Computed values

formula  symmetry  lab value  theory  result
monoclinic cesium dihydrogen phosphate  P21/m  -  r2SCAN+D4  elastic stiffness c33 40.4 GPa; elastic stiffness c44 10.3 GPa; elastic stiffness c66 10.1 GPa
Cr5Si3  I4/mcm  a = 9.17, c = 4.636 Å (tetragonal, X-ray diffraction)  r2SCAN0  unit cell dimension a 9.569 Å; c lattice constant 5.239 Å
CsOH (cesium hydroxide)  Cmc21  CsOH (Cmcm): formation enthalpy -97.72 kcal/mol, or -1.413 eV/atom (298 K)  vdW-DF-cx  formation energy per atom -1.38 eV atom⁻¹
cubic pyrochlore Cd2Re2O7  -  volume 12.13 Å³/atom (diffraction)  r2SCAN+D3  V/N 12.1 Å³ per atom